MgCdSi2SbAs3 [P1]
functional: HSE06
calculated band gap: 1.5 eV

AgCo2Al3 [P4/mmm]
functional: PET-OMat-S (machine-learned potential)
highest zone-centre vibration of the computed cell: 364.1 cm⁻¹

AgF6KZr [P312], at 10 GPa
functional: HSE06
calculated smallest direct gap: 5.220 eV

BeSb2Sr2 [Cmc21]
functional: HSE12s
calculated band gap: 0.0 eV

PbSb4SnZn2 [I-4], at 6 GPa
functional: HSE06
volume: 29 Å³/atom

Ga2MnNi3 [P-3m1], +1.5% biaxial strain in the (0001) plane, other dimensions held
functional: r2SCAN
density of states within about 0.2 eV of the Fermi level: 0.597 states/eV per atom
spin polarisation near the Fermi level: -29.88 %
largest spin moment on one atom: 3.866 μB
energy relative to the unstrained cell: 6.640 meV/atom
mean in-plane stress, positive in tension: 5.605 GPa

In4GaAs2Bi3 [R3m]
functional: TASK
calculated band gap: 0.0 eV

ZnBiI [Cmcm], -0.8% uniaxial strain along [001]
functional: rVV10
volume: 37 Å³/atom

TaRu5Si4 [P4/mmm], at 4 GPa
functional: r2SCAN
volume: 13 Å³/atom

Hf2N6NbV3 [P-6m2]
functional: PET-OMAD-S (machine-learned potential)
shear modulus (Hill average): 141.5 GPa
Young's modulus (Hill average): 364.2 GPa
elastic constant C11: 495.7 GPa
elastic constant C12: 171.2 GPa
elastic constant C13: 171.1 GPa
elastic constant C33: 547.8 GPa

Ag3F2Se [Immm]
functional: HSE06
density of states within about 0.2 eV of the Fermi level: 0.172 states/eV per atom

AlIn3N6Sc2 [C2/m]
functional: PBEsol
lowest optical phonon at the zone centre (negative if imaginary): 114.3 cm⁻¹
mean electronic relative permittivity: 8.724
mean lattice thermal conductivity at 300 K: 6.751 W/(m K)
mean lattice thermal conductivity at 300 K with a single isotope of each element: 6.754 W/(m K)
long-wavelength refractive index (mean over directions): 2.954

AsGa4P3 [P3m1], +1% biaxial strain in the (11-20) plane
functional: PET-MAD-S 1.6 (machine-learned potential)
energy relative to the unstrained cell: 2.156 meV/atom
mean in-plane stress, positive in tension: 1.630 GPa

Li2O4SbTl [I-42m]
functional: PBEsol
bulk modulus: 54 GPa

BaS3SeSrTi [P21]
functional: PBEsol
formation energy: -1.8 eV/atom

Al3InN4 [P3m1], +3% uniaxial strain along [0001], other dimensions held
functional: PBEsol
energy relative to the unstrained cell: 10.99 meV/atom
uniaxial stress, positive in tension: 10.17 GPa

Ti2NbAu [Fm-3m]
functional: optB86b-vdW
calculated band gap: 0.0 eV

ScInAl2N4 [P-4m2], +2.4% biaxial strain in the (001) plane
functional: SCAN
energy relative to the unstrained cell: 7.349 meV/atom
mean in-plane stress, positive in tension: 4.144 GPa

AsLi6Sb [P-6m2], 1 + 1 superlattice
functional: PBEsol+D3
formation energy: -0.7 eV/atom

N3WY [Pm]
functional: WC
mean electron effective mass: 0.33 m_e

ScSeO [Cmce]
functional: HISS
volume: 15 Å³/atom

IrCu2Al [P2/m]
functional: PBEsol
remark: without LO-TO splitting
highest zone-center phonon frequency: 361 cm-1

F7LuRbY [Amm2]
functional: AM05
mean electron effective mass: 0.56 m_e

Al2GaN3 [P-3m1], +1% uniaxial strain along [11-20]
functional: HSE06
calculated band gap: 4.1 eV
measured: Al2GaN3 (alloy, P63mc): band gap = 4.87 eV (film, optical transmittance and reflectance)